Computed values

- CaN2Sn (P4/nmm, #129): r2SCAN meta-GGA V/N 15.7 Å³ per atom
- BiO4Sb (Cm, #8): r2SCAN meta-GGA conduction-band effective mass 1.27 m_0
- TiRh2In (P4/mmm): PBEsol+DMFT largest local d moment surviving at long times in the paramagnet 0.106 Bohr magnetons, largest equal-time local magnetic moment of any d shell 1.524 Bohr magnetons, QP mass enhancement 1.143
- Al4As7In3 (R3m, #160): HSE06 hybrid DFT computed lowest direct band-gap energy E_dir 1.469 eV
- Hg4S3Se3Zn2 (P3m1, #156): r²SCAN+SOC V/N 25.3 Å³ per atom
- ordered Sn0.5Ge1.5C (P3m1, #156), (0001) plane strained biaxially by -1.6%: OFR2 V/N 16.5 Å³ per atom
- rock salt BrNa (Fm-3m, #225), +1.12% shear, axes [110] and [001]: r2SCAN meta-GGA lowest zone-center optical phonon frequency (negative if imaginary) 138.7 cm^-1
- Ge2InS4ScSe (Cm, #8): r2SCAN meta-GGA V/N 22.3 Å³ per atom
- CdCu4O6Sr (Pmm2, #25): AM05+U DOS within ~0.4 eV of EF 0.289 states/eV per atom
- GaNi2Sc3 (P4/mmm, #123): PET-OMat-S (machine-learned potential) ΔEf -0.54 eV atom⁻¹
- orthorhombic SiS2 (Ibam): AFQMC cohesive energy Ec 4.372 eV atom⁻¹ [experiment: cohesive energy 4.21 eV per atom (heats of formation)]
- F6MnV (R-3, #148): GGA-PBEsol (remark: not the ground state) V/N 13.8 Å³ per atom
- ordered In0.5Ga0.5Te (Pmn21, #31): mBEEF (remark: doubtful: it includes the strain energy of another functional's geometry) ΔEf -0.25 eV atom⁻¹
- CHfNTa (R3m, #160): HSE06 hybrid DFT V/N 11.4 Å³ per atom
- AuBiOTe (Cmme, #67): r2SCAN meta-GGA computed lowest direct band-gap energy E_dir 0.429 eV
- AlCdSbSe (R3m, #160): CAM-B3LYP V/N 29.0 Å³ per atom
- KMg4As3 (R-3m), on the lattice of KMg4Sb3: r2SCAN meta-GGA lowest zone-center optical phonon frequency (negative if imaginary) 48.64 cm^-1
- Sr2GaNbO6 (I4/m): GGA-PBEsol ΔEf -2.83 eV atom⁻¹
- CdTe (R3m, #160): r2SCAN meta-GGA volumetric mass density 5.648 g/cm^3, mean nearest-neighbor separation 2.840 Å, unit-cell parameter a 4.634 Å, unit cell dimension c 56.92 Å, average distance from the Te site to its 4 nearest neighbors 2.840 Å [experiment: CdTe (F-43m): density 5.854 g/cm³ (given as specific gravity)]
- AsAuO4 (C2/c, #15): PET-OMAD-S (machine-learned potential) (remark: doubtful: it relaxed to a cell whose proportions differ from the given one's by over 8%) V/N 16.0 Å³ per atom
- BrCsO6Ti (P312, #149): HSE06 hybrid DFT computed energy band gap 2.80 eV
- Cd2PdPtH8 (C2/m): GGA-PBEsol V/N 9.5 Å³ per atom
- half-Heusler GeHfPt, uniaxial strain ε = +1.2% along [001]: PET-OMAD-S (machine-learned potential) lowest zone-center optical phonon frequency (negative if imaginary) 166.5 cm^-1, κl,avg (300 K) 16.62 W/m·K, phonon thermal conductivity κph in the plane normal to c at 300 K 16.76 W/m·K, lattice thermal conductivity parallel to c (300 K) 16.34 W/m·K, κl,avg (300 K, no isotope scattering) 16.99 W/m·K
- ordered YClI0.5Br1.5 (P1, #1): SCAN (remark: doubtful: it includes the strain energy of another functional's geometry) alloy formation enthalpy from the C2/m parent compounds YClBr2 and YClI2 2.330 meV atom⁻¹
- CuMgO2 (P4/mmm, #123): PBEsol+D4 V/N 9.8 Å³ per atom
- AlFeMn2 (P4/mmm, #123): WC computed energy band gap 0.00 eV
- Al4FeNi3 (P4/mmm, #123): HSE06 hybrid DFT V/N 11.6 Å³ per atom
- Br2Cl4KNaTe (C2, #5): GGA-PBEsol mean high-frequency relative permittivity 3.205, direction-averaged n(0) 1.790
- HfPtSi (P-62m, #189): GGA-PBEsol V/N 15.8 Å³ per atom [experiment: HfPtSi (Pnma): volume 15.91 Å³/atom (diffraction)]
- C4SiTiV2 (P3m1, #156), uniaxial strain ∥ [0001]: +2.25%, transverse dimensions constant: GGA-PBEsol (remark: without LO-TO splitting) highest phonon wavenumber at q = 0 (without LO–TO splitting) 718 cm^-1
- AlGaS2SeTeZn (P1, #1): vdW-DF3-opt2 V/N 24.0 Å³ per atom
- AgZn2AlS4 (I-42m), on the lattice of NaZn2AlS4: GGA-PBEsol (remark: without LO-TO splitting) highest phonon wavenumber at q = 0 (without LO–TO splitting) 411 cm^-1